First-principles data

rutile titanium dioxide in P42/mnm was studied in PBEsol (remark: without LO-TO splitting), where its maximum zone-center phonon frequency (no LO-TO splitting) equals 797 cm⁻¹. When it is measured, the highest zone-centre phonon is 826 cm⁻¹ (rutile, single crystal, B2g mode).

Within PET-MAD-S 1.6 (machine-learned potential), Pd2SeTe in P-6m2 (remark: without LO-TO splitting) is found to have a maximum zone-center phonon frequency (no LO-TO splitting) of 165 cm⁻¹.

tungsten trioxide (WO3) in Pm-3m (ε_biax = +0.75% in the (110) plane) was studied in PBE (remark: without LO-TO splitting), where its maximum zone-center phonon frequency (no LO-TO splitting) equals 566 cm⁻¹.

Within PET-OMat-S (machine-learned potential), AgGaAl in R-3m (remark: without LO-TO splitting) is found to have a maximum zone-center phonon frequency (no LO-TO splitting) of 229 cm⁻¹.

Within PBEsol, AuCu2 in P-3m1 (remark: without LO-TO splitting) is found to have a maximum zone-center phonon frequency (no LO-TO splitting) of 238 cm⁻¹.

Within SevenNet-0 (machine-learned potential), HfVMnOs in F-43m (remark: without LO-TO splitting) is found to have a maximum zone-center phonon frequency (no LO-TO splitting) of 165 cm⁻¹.

Within PBE, YGaN2 in P-4m2 (on the lattice of InGaN2) (remark: without LO-TO splitting) is found to have a maximum zone-center phonon frequency (no LO-TO splitting) of 647 cm⁻¹.

Within optB86b-vdW, tungsten disulfide (WS2) in P63/mmc (remark: without LO-TO splitting) is found to have a maximum zone-center phonon frequency (no LO-TO splitting) of 433 cm⁻¹. In experiments on it, the highest zone-centre phonon is 438.3 cm⁻¹ (powder, 300 K, infrared reflectance).

ordered InP0.5As0.5 in P-4m2 ((001) in-plane biaxial strain of +2.4%, no out-of-plane cell relaxation) was studied in PBE+D3 (remark: without LO-TO splitting), where its maximum zone-center phonon frequency (no LO-TO splitting) equals 273 cm⁻¹.

Within PBE+D3(BJ), aluminum chloride (AlCl3) in C2/m ((001) in-plane biaxial strain of +1.5%, no out-of-plane cell relaxation) (remark: without LO-TO splitting) is found to have a maximum zone-center phonon frequency (no LO-TO splitting) of 431 cm⁻¹.

Within PBEsol+D3(BJ), Mg2SnSiO6 in R3 (remark: without LO-TO splitting) is found to have a maximum zone-center phonon frequency (no LO-TO splitting) of 707 cm⁻¹.

cubic cadmium telluride (ε_biax = -3% in the (001) plane) was studied in PBEsol (remark: without LO-TO splitting), where its maximum zone-center phonon frequency (no LO-TO splitting) equals 151 cm⁻¹. As measured, unstrained CdTe (F-43m) has a highest zone-centre phonon of 141 cm⁻¹ (Raman scattering).